1. MnCu5 (Cmmm): PET-OMat-S (machine-learned potential) cell volume per atom 12.2 Å³ per atom
2. Ru2Rh4Ni5 (P-1): GGA-PBEsol cell volume per atom 12.1 Å³ per atom
3. B6NP5 (Pmm2): GGA-PBEsol cell volume per atom 10.6 Å³ per atom
4. NaInO2 (R-3m): HSE cell volume per atom 12.4 Å³ per atom
5. ScGaN2 (R-3m): LDA cell volume per atom 10.1 Å³ per atom
6. Ba5AuZn4 (P4/mmm), -0.75% uniaxial strain along [100]: GGA-PBEsol cell volume per atom 31.2 Å³ per atom
7. LuAl2GaN4 (Cmmm): HSE cell volume per atom 10.0 Å³ per atom
8. ScHf2VC4 (P2/m), -1.5% biaxial strain in the (010) plane: r²SCAN cell volume per atom 11.3 Å³ per atom
9. C2N4O4Te3 (C2/c), +2.4% uniaxial strain along [010]: r2SCAN+D3(BJ) cell volume per atom 17.9 Å³ per atom
10. W3S5Se (P3m1): rev-vdW-DF2 cell volume per atom 18.4 Å³ per atom
11. Mn3FePd4 (P4/mmm): rVV10 (remark: not the ground state) cell volume per atom 15.0 Å³ per atom
12. PbZn4Te5 (R-3m): GGA-PBEsol cell volume per atom 24.5 Å³ per atom
13. In3S4 (Cmmm), -3% uniaxial strain along [010]: BEEF-vdW cell volume per atom 23.5 Å³ per atom [experimental value: unstrained In3S4 (Fd-3m): volume = 22.02 Å³/atom (diffraction)]
14. VNi2Ga (P4/mmm): r²SCAN cell volume per atom 11.8 Å³ per atom [experimental value: VNi2Ga (Fm-3m): volume = 12.23 Å³/atom (diffraction)]
15. Ag2HgSiSeTe3 (Cm): PET-MAD-S 1.6+D3(BJ) (machine-learned potential) cell volume per atom 29.4 Å³ per atom
16. Au4S3 (I41/amd): PET-OMat-S (machine-learned potential) cell volume per atom 24.2 Å³ per atom
17. RbCrSe2 (C2/c): HSE (remark: doubtful: it relaxed to a cell whose proportions differ from the given one's by over 8%) cell volume per atom 33.6 Å³ per atom
18. Cd5BeS3Se3 (P3m1): SevenNet-l3i5 (machine-learned potential) cell volume per atom 26.1 Å³ per atom
19. WTaSSe3 (C2/m): rev-vdW-DF2 cell volume per atom 20.7 Å³ per atom
20. K2CdTiO4 (I-4): GGA-PBEsol cell volume per atom 17.3 Å³ per atom
21. SO2 (P2_1): r2SCAN+D3(BJ) cell volume per atom 17.3 Å³ per atom [experimental value: SO2 (Aea2): volume = 18.45 Å³/atom (143 K, diffraction)]
22. double perovskite Sr2FeMoO6 (I4/m): MACE-MPA-0 (machine-learned potential) cell volume per atom 12.9 Å³ per atom [experimental value: Sr2FeMoO6 (I4/mmm): volume = 12.28 Å³/atom (diffraction)]
23. MgGaAlSe2TeS (P1), P1 order with 50% unlike pairs: r²SCAN cell volume per atom 26.3 Å³ per atom
24. PdPt2BiTe (P2_1/m): PET-OMat-S (machine-learned potential) (remark: doubtful: it relaxed to a cell whose proportions differ from the given one's by over 8%) cell volume per atom 21.6 Å³ per atom